Calculated properties

According to HSE03, BaIrSiO6 [P312] (-2% uniaxial strain along [11-20]) (remark: doubtful) has a calculated E_gap of 0.73 eV.
According to hybrid DFT (HSE06), marcasite-type RuSb2 [Pnnm] has a calculated E_gap of 0.49 eV. When RuSb2 (Pnnm) is measured, the band gap is 0.29 eV (orthorhombic marcasite-type, single crystal, electrical resistivity).
According to vdW-DF3-opt1, PbFBr [P4/nmm] has a calculated E_gap of 2.47 eV.
At the hybrid DFT (HSE06) level, TiFeB2 [Amm2] shows a calculated E_gap of 0.00 eV.
At the DFT (r2SCAN) level, Br2 K1 Tl1 [No. 123] shows a calculated E_gap of 2.86 eV.
At the TM level, TaAl [P213] (on the lattice of TaSn) shows a calculated E_gap of 0.00 eV. Experiment gives unstrained TaAl (phase not stated) a band gap of 0 eV (metallic, no gap).
According to hybrid DFT (HSE06), Al4 N1 P3 [No. 215] has a calculated E_gap of 1.29 eV.
According to hybrid DFT (HSE06), Cu2 Rh1 Ti1 [No. 139] has a calculated E_gap of 0.00 eV.
According to MS-PBEl, Ac1 Na2 S4 Y1 [No. 10] (at a pressure of 3 GPa) has a calculated E_gap of 2.78 eV.
According to HISS, In2 La5 Lu1 N2 [No. 139] has a calculated E_gap of 0.00 eV.
According to DD-r2SCANH, Al1 Cu1 S1 Te1 [No. 24] has a calculated E_gap of 1.99 eV.
According to hybrid DFT (HSE06), cadmium metaborate [No. 66] (ε_[100] = +0.8%, uniaxial) has a calculated E_gap of 4.93 eV.
At the mBJ level, ordered Mg0.5Cd0.25Zn0.25Se [No. 160] shows a calculated E_gap of 2.58 eV.
According to hybrid DFT (HSE06), CsScS2 [R3m] has a calculated E_gap of 2.76 eV.
At the hybrid DFT (HSE06) level, Hf1 O4 Sn1 [No. 11] shows a calculated E_gap of 4.61 eV.
At the hybrid DFT (HSE06) level, Cu2 Hg1 S1 Sn1 Te3 [No. 8] (at a pressure of 1.5 GPa) (remark: doubtful) shows a calculated E_gap of 0.51 eV.